When Li6AsPO8 (space group P23) is calculated with DFT-PBEsol, the volume is 9.9 Å³ per atom.

When MgPb2TeO6 (space group P4/mmm) (P4/mmm order with 67% unlike pairs) is calculated with PET-OMat-S (machine-learned potential), the volume is 13.4 Å³ per atom. When MgPb2TeO6 (Fm-3m) is measured, the volume is 12.79 Å³/atom (diffraction).